Computed values

formula	symmetry	system	functional	result	measured
LiPt3Sn2	R-3m, no. 166	-	r2SCAN meta-GGA	volume 17.7 A^3/atom	-
2H-MoTe2	-	-	vdW-DF3-opt2	volume 25.2 A^3/atom	volume 24.96 Å³/atom (diffraction)
BaBr2O4	C2/m	-	r2SCAN meta-GGA	magnetic moment 0.00 μB per atom	-
Sr2Ge	Fm-3m, no. 225	-	r2SCAN+rVV10	m*_DOS,e 1.32 m₀; m*_e along the lightest axis 0.65 m₀; heaviest principal electron mass 0.65 m₀; splitting between the lowest and next conduction bands at the conduction band minimum 1.39 eV; valence-band DOS effective mass 5.22 m₀; hole effective mass in the lightest direction 1.52 m₀	-
RbSrBi	P4/nmm	-	HSE06 hybrid DFT	calculated bandgap 1.26 eV	-
KBa4Zn2Al3Bi	P-6m2, no. 187	-	BEEF-vdW	formation energy per atom -0.37 eV per atom	-
Ca2ThN4	C2/m, no. 12	-	GGA-PBEsol	ρ_calc 5.98 g/cm³; DOS at the Fermi level 0.18 per eV per atom	-
NaCa2Sn2Bi	P4/mmm, no. 123	-	r2SCAN meta-GGA	magnetic moment 0.00 μB per atom	-
CdSnP2	Pna21, no. 33	-	r2SCAN meta-GGA	magnetic moment 0.00 μB per atom	-
BaAuP	P213, no. 198	-	r2SCAN+rVV10	volume 25.5 A^3/atom	-
Pb4SCl6	Imm2, no. 44	-	r2SCAN+rVV10	frequency of the lowest Γ-point optical mode -31 cm^-1; maximum phonon frequency ω_max at Γ (with NAC) 314 cm^-1	-
Ag2GaAl2	I4/mmm, no. 139	-	r2SCAN+rVV10	volume 16.5 A^3/atom	-
Li8Pt4GaSb3	P-43m, no. 215	-	r2SCAN meta-GGA	magnetic moment 0.00 μB per atom	-
Y2MgRuCl	P4/nmm, no. 129	no spin	r2SCAN+rVV10	ρ_calc 4.93 g/cm³; atomization energy per atom 4.56 eV per atom; DOS at the Fermi level 0.499 per eV per atom	-
NaCl-type SnP	-	-	isotropic Eliashberg theory in r2SCAN	T_c (isotropic Migdal–Eliashberg) 2.5 K	superconducting temperature 2.8 K
B2 TiOs	-	-	r2SCAN meta-GGA	electron–phonon coupling constant times mean square phonon energy 69 meV²; logarithmic moment ω_log of the Eliashberg spectral function at the r2SCAN level 25.1 meV	-